According to WC, hexagonal lanthanum scandium oxide (No. 187) has a calculated smallest direct gap of 1.959 eV. In experiments on LaScO3 (Pnma), the band gap is 6.0 eV (onset of optical conductivity). According to DFT (PBEsol), ordered PbS0.25Se0.25Te0.5 (R3m, No. 160) has a calculated smallest direct gap of 1.212 eV. According to DFT (PBEsol), rhombohedral Al<sub>5</sub>NAs<sub>4</sub> (No. 160) has a volume of 20 Å³/atom. According to r2SCAN+D3(BJ), trigonal InGeS<sub>3</sub> (No. 162) has a calculated smallest direct gap of 1.836 eV. According to DFT-LDA, rhombohedral Al<sub>3</sub>InAs<sub>2</sub>Sb<sub>2</sub> (No. 160) ((0001) plane strained biaxially by -3%) has a volume of 25 Å³/atom. According to optB88-vdW, trigonal diantimony tritelluride (No. 164) has a volume of 35 Å³/atom. Experimentally, Sb2Te3 (R-3m) has a volume of 31.24 Å³/atom (diffraction). At the r2SCAN meta-GGA level, K6PbGeSe6 (Cm) shows a formation energy of -1.1 eV/atom. At the DFT (PBEsol) level, tetragonal Al<sub>2</sub>ScInSb<sub>4</sub> (No. 82) shows a lowest optical phonon at the zone centre (negative if imaginary) of 41.54 cm⁻¹. According to rVV10, HfZrS2Te2 (Cm) has a density of states within about 0.2 eV of the Fermi level of 0.127 states/eV per atom. According to DFT (PBEsol), tetragonal Ga<sub>3</sub>RhSr (No. 107) (remark: without LO-TO splitting) has a highest zone-center phonon frequency of 227 cm-1. According to HSE06 hybrid DFT, tetragonal SnMnSr<sub>2</sub>O<sub>6</sub> (No. 87) ((001) plane strained biaxially by +2.4%) has a largest spin moment on one atom of 2.740 μB, an energy relative to the unstrained cell of 13.29 meV/atom and a mean in-plane stress, positive in tension of 7.176 GPa. At the DFT (PBEsol) level, rhombohedral LaNa<sub>2</sub>CsCl<sub>6</sub> (No. 146) shows a volume of 30 Å³/atom. According to r2SCAN meta-GGA, monoclinic TlK<sub>2</sub>RbI<sub>4</sub> (No. 10) (remark: doubtful: two programs disagree under PBEsol) has a hole mass (harmonic mean over directions) of 2.079 m_e. According to DFT (PBEsol), TiPd5Si4 (P4/mmm) (remark: without LO-TO splitting) has a highest zone-center phonon frequency of 305 cm-1. At the PET-OMAD-S (machine-learned potential) level, Sr3STe2 (P-3m1) (remark: without LO-TO splitting) shows a highest zone-center phonon frequency of 209 cm-1. According to SCAN+rVV10, trigonal AlIn<sub>2</sub>As<sub>2</sub>Sb (No. 156) has a calculated band gap of 0.0 eV.